First-principles data

[r²SCAN] Ga2TeSe4 (I4/m), ε_[001] = -1%, uniaxial: volume per atom = 27 Å³/atom
[LDA] Sn3Zn2SeTe4 (R3m) (remark: doubtful: it includes the strain energy of another functional's geometry): ΔEf = -0.2 eV per atom
[vdW-DF-cx] Pt5PdZn4 (P4/mmm) (remark: doubtful: it includes the strain energy of another functional's geometry): ΔEf = -0.6 eV per atom
[GGA-PBEsol] YO2 (C2/m): volume per atom = 13 Å³/atom [experiment: YO2 (P21/c): volume 17.16 Å³/atom (diffraction)]
[HSE06] ZrPo (P63/mmc), ε_[1-100] = +1%, uniaxial (remark: without LO-TO splitting): highest Γ-point phonon frequency = 177 cm^-1
[RPA@r²SCAN] MgSc2HfN4 (P2/m): ΔEf = -1.8 eV per atom
[GGA-PBEsol] Y2RePt3Si4 (P-4m2): lowest ω_opt(Γ) (< 0 if imaginary) = 63.58 cm^-1
[GFN1-xTB (tight binding)] Ga4NAs3 (Cm), under an applied pressure of 10 GPa: volume per atom = 18 Å³/atom